First-principles data

Q: What does GGA-PBEsol give for rhombohedral Al5Ta in R-3c, no. 167?
A: The density of states within about 0.4 eV of the Fermi level is 0.276 states/eV per atom.

Q: What does GFN1-xTB (tight binding) give for monoclinic ordered Ge0.5Si2.5N4 in Pm, no. 6 (+1.5% uniaxial strain along [010])?
A: The lowest optical phonon at the zone centre (negative if imaginary) is 122.2 cm⁻¹.

Q: What does GGA-PBEsol give for zinc-blende ZnS (+1.6% uniaxial strain along [111])?
A: The lattice constant a is 5.374 Å, the density is 4.171 g/cm³, the mean distance to the nearest neighbour is 2.324 Å, the shortest distance from Zn to its first shell of neighbours is 2.324 Å, the longest distance from Zn to its first shell of neighbours is 2.336 Å and the mean transverse strain is -0.379 %.
As measured, unstrained ZnS (sphalerite, F-43m) has a = 5.406 Å (synthetic). As measured, unstrained ZnS (β, F-43m) has a density of 4.09 g/cm³ (300 K).

Task: estimate the HSE06@PBE result for hexagonal LaCl3 in P63/m (-0.8% biaxial strain in the (0001) plane).
Answer: theoretical smallest direct gap 6.770 eV
Experimentally, unstrained LaCl3 (P63/m) has an optical gap of 6.53 eV (10 K, luminescence excitation spectrum).

Q: What does rSCAN give for 2H-SiC (+1.5% biaxial strain in the (0001) plane) (remark: without LO-TO splitting)?
A: The top optical phonon is 835 cm-1.
When unstrained SiC (3-layer polytype, F-43m) is measured, the highest zone-centre phonon is 795 cm⁻¹ (Raman).

Q: What does PET-OMat-S (machine-learned potential) give for monoclinic CoReGe2 in P21, no. 4 (remark: without LO-TO splitting)?
A: The top optical phonon is 293 cm-1.

Q: What does GGA-PBE give for HfZrVRe3 in P63mc?
A: The density of states within about 0.4 eV of the Fermi level is 0.789 states/eV per atom.

Task: estimate the GGA-PBEsol result for fluorite CaF2 (+2.25% shear strain between [001] and [110]).
Answer: mean electron mass 0.55 m_e

Task: estimate the GGA-PBEsol result for ScGaAlN3 in I4mm (-3% biaxial strain in the (001) plane, other dimensions held).
Answer: theoretical band gap 0.56 eV

Task: estimate the LAK result for tetragonal SnRuSr2O6 in P4/mcc, no. 124 (remark: doubtful: it includes the strain energy of another functional's geometry).
Answer: energy relative to the I4/m order -6.236 meV/atom

Task: estimate the HSE06 result for orthorhombic ordered Si0.5Ge0.5 in Pmma, no. 51.
Answer: theoretical smallest direct gap 1.157 eV

Task: estimate the GGA-PBEsol result for cubic La3BePS4 in P-43m, no. 215.
Answer: volume 24.9 Å³/atom

Task: estimate the rSCAN result for hexagonal Ti5Si3 in P63/mcm, no. 193.
Answer: density of states within about 0.4 eV of the Fermi level 0.591 states/eV per atom

Q: What does GGA-PBE give for tetragonal ordered GaP0.4As0.6 in I-4m2, no. 119 (+1% uniaxial strain along [100])?
A: The lattice constant c is 28.11 Å, the density is 4.656 g/cm³, the mean distance to the nearest neighbour is 2.442 Å, the shortest distance from Ga to its first shell of neighbours is 2.409 Å, the longest distance from Ga to its first shell of neighbours is 2.480 Å and the mean transverse strain is -0.210 %.

Q: What does GGA-PBEsol give for orthorhombic CsHClF in Ima2, no. 46 (remark: without LO-TO splitting)?
A: The top optical phonon is 2365 cm-1.

Q: What does r²SCAN give for orthorhombic ordered Cs0.2Na0.8 in Immm, no. 71 (remark: doubtful)?
A: The density of states at the Fermi level is 0.571 states/eV per atom.